1. Ba4Sn2As5 (#10): PET-OMat-S (machine-learned potential) Voigt–Reuss–Hill shear modulus 13.86 GPa, polycrystalline Young's modulus (Hill) 36.38 GPa, Poisson's ratio ν_H in the Hill approximation 0.312, isotropic aggregate V_P 3.074 km s⁻¹, S-wave velocity of the polycrystalline material 1.607 km s⁻¹, Debye temperature Θ_D from the average sound velocity 167.4 K
2. HfAg8 (I4/mmm): SevenNet-0 (machine-learned potential) Voigt–Reuss–Hill shear modulus 20.18 GPa, polycrystalline Young's modulus (Hill) 56.45 GPa, c11 123.3 GPa, c12 71.21 GPa, c13 84.14 GPa, c33 107.2 GPa
3. Pt2AuAl (#123): MACE-MPA-0 (machine-learned potential) Voigt–Reuss–Hill shear modulus 45.83 GPa, polycrystalline Young's modulus (Hill) 126.5 GPa, c11 258.4 GPa, c12 117.7 GPa, c13 154.8 GPa, c33 219.7 GPa
4. YTlSe2 (#166): r²SCAN Voigt–Reuss–Hill shear modulus 25.43 GPa, polycrystalline Young's modulus (Hill) 63.83 GPa, c11 80.00 GPa, c12 22.78 GPa, c13 27.87 GPa
5. Co4Ni3Ag (#10): EAM (force field) Voigt–Reuss–Hill shear modulus 54.81 GPa, polycrystalline Young's modulus (Hill) 146.6 GPa, Poisson's ratio ν_H in the Hill approximation 0.338, isotropic aggregate V_P 4.978 km s⁻¹, S-wave velocity of the polycrystalline material 2.465 km s⁻¹, Debye temperature Θ_D from the average sound velocity 360.2 K
6. FePd2PtNi4 (#6): EAM (force field) Voigt–Reuss–Hill shear modulus 52.54 GPa, polycrystalline Young's modulus (Hill) 143.0 GPa, largest normal-mode wavenumber at the simulation cell's Brillouin-zone center 269.1 1/cm, total energy with respect to the Pmmm-ordered phase 0.745 meV/atom, Poisson's ratio ν_H in the Hill approximation 0.361, isotropic aggregate V_P 4.548 km s⁻¹
7. Ta2Ir5Rh (#38): PET-OMat-S (machine-learned potential) Voigt–Reuss–Hill shear modulus 160.8 GPa, polycrystalline Young's modulus (Hill) 414.2 GPa, Poisson's ratio ν_H in the Hill approximation 0.288, isotropic aggregate V_P 5.241 km s⁻¹, S-wave velocity of the polycrystalline material 2.859 km s⁻¹, Debye temperature Θ_D from the average sound velocity 384.6 K
8. ZnSc2GeN4 (I-42m), on the lattice of ZnGa2GeN4: PET-OMat-S (machine-learned potential) Voigt–Reuss–Hill shear modulus 36.20 GPa, polycrystalline Young's modulus (Hill) 103.1 GPa, c11 256.6 GPa, c12 218.5 GPa, c13 208.0 GPa, c33 260.2 GPa
9. WCd6 (#225): PET-OMAD-S (machine-learned potential) Voigt–Reuss–Hill shear modulus 36.79 GPa, polycrystalline Young's modulus (Hill) 96.55 GPa, c11 117.2 GPa, c12 70.00 GPa, c44 49.55 GPa, Poisson's ratio ν_H in the Hill approximation 0.312
10. Al2Si4Se11 (#2): SevenNet-l3i5+D3(BJ) (machine-learned potential) Voigt–Reuss–Hill shear modulus 11.31 GPa, polycrystalline Young's modulus (Hill) 28.21 GPa, Poisson's ratio ν_H in the Hill approximation 0.247
11. CsScZnF6 (#149): SevenNet-0 (machine-learned potential) Voigt–Reuss–Hill shear modulus 10.83 GPa, polycrystalline Young's modulus (Hill) 28.75 GPa, c11 62.06 GPa, c12 34.89 GPa, c13 16.13 GPa, c33 26.43 GPa
12. LaTi2B2 (#139): MACE-MPA-0 (machine-learned potential) Voigt–Reuss–Hill shear modulus 29.25 GPa, polycrystalline Young's modulus (Hill) 74.98 GPa, c11 82.57 GPa, c12 27.85 GPa, c13 47.84 GPa, c33 126.7 GPa
13. Co2P (#139): HSE06 Voigt–Reuss–Hill shear modulus 131.8 GPa, polycrystalline Young's modulus (Hill) 337.8 GPa, Poisson's ratio ν_H in the Hill approximation 0.282, isotropic aggregate V_P 7.558 km s⁻¹, S-wave velocity of the polycrystalline material 4.167 km s⁻¹, Debye temperature Θ_D from the average sound velocity 624.4 K
14. HgZnSTe (#160): PBEsol Voigt–Reuss–Hill shear modulus 20.45 GPa, polycrystalline Young's modulus (Hill) 54.56 GPa, c11 87.02 GPa, c12 40.04 GPa, c13 35.56 GPa, c33 96.99 GPa
15. Zr4NiPdGe2Si2 (#8): PET-OMat-S (machine-learned potential) Voigt–Reuss–Hill shear modulus 73.96 GPa, polycrystalline Young's modulus (Hill) 189.5 GPa, Poisson's ratio ν_H in the Hill approximation 0.281, isotropic aggregate V_P 5.849 km s⁻¹, S-wave velocity of the polycrystalline material 3.228 km s⁻¹, Debye temperature Θ_D from the average sound velocity 415.6 K
16. B3 BeSe: PET-MAD-S 1.6 (machine-learned potential) Voigt–Reuss–Hill shear modulus 55.92 GPa, polycrystalline Young's modulus (Hill) 135.0 GPa, c11 129.2 GPa, c12 50.50 GPa, c44 70.79 GPa, Poisson's ratio ν_H in the Hill approximation 0.207
17. MgCdIn4Se8 (R3m): PET-OMat-S (machine-learned potential) Voigt–Reuss–Hill shear modulus 13.96 GPa, polycrystalline Young's modulus (Hill) 38.23 GPa, c11 79.83 GPa, c12 38.38 GPa, c13 30.81 GPa, c33 79.29 GPa
18. CeIr3B (#221): SevenNet-l3i5 (machine-learned potential) Voigt–Reuss–Hill shear modulus 37.62 GPa, polycrystalline Young's modulus (Hill) 106.1 GPa, c11 308.9 GPa, c12 141.8 GPa, c44 20.59 GPa, Poisson's ratio ν_H in the Hill approximation 0.410
19. Pt5PbGe (#123): PET-OMAD-S (machine-learned potential) Voigt–Reuss–Hill shear modulus 48.62 GPa, polycrystalline Young's modulus (Hill) 134.4 GPa, c11 247.1 GPa, c12 179.9 GPa, c13 155.3 GPa, c33 241.6 GPa
20. Hf5ZrC2 (C2): SevenNet-0 (machine-learned potential) Voigt–Reuss–Hill shear modulus 28.84 GPa, polycrystalline Young's modulus (Hill) 77.13 GPa, Poisson's ratio ν_H in the Hill approximation 0.337, isotropic aggregate V_P 3.258 km s⁻¹, S-wave velocity of the polycrystalline material 1.615 km s⁻¹, Debye temperature Θ_D from the average sound velocity 202.5 K
21. W3Pt (#223): MACE-MPA-0 (machine-learned potential) Voigt–Reuss–Hill shear modulus 82.27 GPa, polycrystalline Young's modulus (Hill) 229.8 GPa, c11 542.0 GPa, c12 285.6 GPa, c44 60.67 GPa, Poisson's ratio ν_H in the Hill approximation 0.397
22. La2Co4GeSb3 (#115): SevenNet-0 (machine-learned potential) Voigt–Reuss–Hill shear modulus 28.91 GPa, polycrystalline Young's modulus (Hill) 79.89 GPa, c11 151.7 GPa, c12 79.07 GPa, c13 101.2 GPa, c33 149.0 GPa
23. W2Cu5Pt7Au2 (#121): PET-OMat-S (machine-learned potential) Voigt–Reuss–Hill shear modulus 51.20 GPa, polycrystalline Young's modulus (Hill) 141.6 GPa, c11 296.8 GPa, c12 149.8 GPa, c13 167.9 GPa, c33 244.9 GPa
24. HfO2 (#225), using the NpO2 cell parameters: PBEsol Voigt–Reuss–Hill shear modulus 65.86 GPa, polycrystalline Young's modulus (Hill) 166.4 GPa, c11 373.6 GPa, c12 -11.00 GPa, c44 25.72 GPa [observed: unstrained HfO2 (P21/c): shear modulus = 109.2 GPa (powder, sonic resonance at room temperature); unstrained HfO2 (monoclinic, P21/c): Young's modulus = 240 GPa (298 K)]
25. CdZn4SSe4 (#119): Stillinger-Weber (force field) Voigt–Reuss–Hill shear modulus 30.76 GPa, polycrystalline Young's modulus (Hill) 80.07 GPa, c11 109.7 GPa, c12 40.27 GPa, c13 51.05 GPa, c33 100.7 GPa
26. BaPb2Te2Se (#71): LDA Voigt–Reuss–Hill shear modulus 21.09 GPa, polycrystalline Young's modulus (Hill) 54.99 GPa, Poisson's ratio ν_H in the Hill approximation 0.303, isotropic aggregate V_P 3.201 km s⁻¹, S-wave velocity of the polycrystalline material 1.700 km s⁻¹
27. ZrMnSb (P4/nmm): MACE-MPA-0 (machine-learned potential) (remark: doubtful: it relaxed to a cell whose proportions differ from the given one's by over 8%) Voigt–Reuss–Hill shear modulus 42.34 GPa, polycrystalline Young's modulus (Hill) 111.1 GPa, c11 134.2 GPa, c12 80.97 GPa, c13 74.91 GPa, c33 155.6 GPa
28. LaMgPO (#166): MACE-MPA-0 (machine-learned potential) Voigt–Reuss–Hill shear modulus 48.80 GPa, polycrystalline Young's modulus (Hill) 124.5 GPa, c11 138.1 GPa, c12 64.23 GPa, c13 58.90 GPa, c33 198.2 GPa
29. LaNi4Ga2Al (R-3m): SevenNet-0 (machine-learned potential) Voigt–Reuss–Hill shear modulus 22.07 GPa, polycrystalline Young's modulus (Hill) 61.96 GPa, c11 153.2 GPa, c12 106.4 GPa, c13 79.31 GPa, c33 138.5 GPa
30. Al5P3As2 (#5): GFN1-xTB (tight binding) Voigt–Reuss–Hill shear modulus 34.72 GPa, polycrystalline Young's modulus (Hill) 89.24 GPa, Poisson's ratio ν_H in the Hill approximation 0.285, empirical-model Hv 5.243 GPa, isotropic aggregate V_P 6.282 km s⁻¹, S-wave velocity of the polycrystalline material 3.445 km s⁻¹
31. PdSiTe (#29): PET-MAD-S 1.6 (machine-learned potential) Voigt–Reuss–Hill shear modulus 49.88 GPa, polycrystalline Young's modulus (Hill) 128.4 GPa, Poisson's ratio ν_H in the Hill approximation 0.287, isotropic aggregate V_P 4.827 km s⁻¹, S-wave velocity of the polycrystalline material 2.640 km s⁻¹, Debye temperature Θ_D from the average sound velocity 321.5 K
32. Pb2SnSTeSe (#8): PBEsol Voigt–Reuss–Hill shear modulus 24.89 GPa, polycrystalline Young's modulus (Hill) 62.65 GPa, Poisson's ratio ν_H in the Hill approximation 0.258, isotropic aggregate V_P 3.189 km s⁻¹, S-wave velocity of the polycrystalline material 1.820 km s⁻¹, Debye temperature Θ_D from the average sound velocity 197.3 K